First-principles data

Formula; Space group; System; Theory; Remark; Result; measured
Zn₃Mg₃S₅Se; Cm; -; HSE06 hybrid DFT; -; "calculated lowest direct bandgap 3.623 eV; directionally averaged hole effective mass (harmonic mean) 0.518 m_0"; -
Al₃B₂P₄As (010); Cm; thickness t = 3.6 Å; HISS+SOC; -; calculated lowest direct bandgap 2.784 eV; -
BaSiF6; Fm-3m; (001) surface, 12.8 Å film; HISS+SOC; -; calculated lowest direct bandgap 9.452 eV; -
cadmium chloride CdCl₂; R3̄m; -; GLLB-SC; -; calculated lowest direct bandgap 6.118 eV; band gap = 6.4 eV (single crystal, near-normal-incidence reflectance)
GaSiO₃ (112̄0); P3̄1m; thickness t = 7.0 Å; WC; -; calculated lowest direct bandgap 3.190 eV; -
ScBN2; P3m1; -; HSE06 hybrid DFT; -; calculated lowest direct bandgap 3.423 eV; -
K₃F₂Br (100); Immm; thickness t = 8.5 Å; HSE06 hybrid DFT; -; calculated lowest direct bandgap 4.845 eV; -
Sr₂Sn intermetallic; Pnma; (001) surface plane, thickness t = 5.0 Å; HSEsol; -; calculated lowest direct bandgap 0.265 eV; -
ytterbium bromide YbBr₂; Pbcn; -; HSE06 hybrid DFT; doubtful; calculated lowest direct bandgap 3.064 eV; -
sodium tantalum nitride NaTaN₂; I4̄2d; (110) surface plane, thickness t = 15.0 Å; HSE06 hybrid DFT; -; calculated lowest direct bandgap 2.129 eV; -
magnesium tin antimonide MgSn₂Sb₂; Cmc2₁; (100) surface plane, thickness t = 4.7 Å; r2SCAN meta-GGA; -; calculated lowest direct bandgap 0.555 eV; -
Zn₄CdS₂Te₃; Cm; -; HISS; -; calculated lowest direct bandgap 2.220 eV; -